Experiment gives unstrained MgGeO3 (Pbca) an optical gap of 5.68 eV (polycrystal, 295 K, diffuse reflectance). ilmenite-type magnesium metagermanate in R-3, No. 148 (under uniaxial strain of -1.5% in the [1-100] direction, other dimensions fixed) was studied in DD-RSH-CAM, where its calculated Eg^dir equals 8.074 eV.
Within DFT-HSE06, TiSn3S6Se2 in R-3m, No. 166 is found to have a calculated Eg^dir of 1.242 eV and a median photon energy hν for optical transitions of 5.066 eV.
Within r2SCAN+D3(BJ), C3H7PO2 in P-1, No. 2 (external pressure of 3 GPa) is found to have a calculated Eg^dir of 4.246 eV.
Within vdW-DF-C09, MgHgZnTe3 in Imm2, No. 44 ([010], [001] shear strain component = +3.6%) is found to have a calculated Eg^dir of 0.754 eV.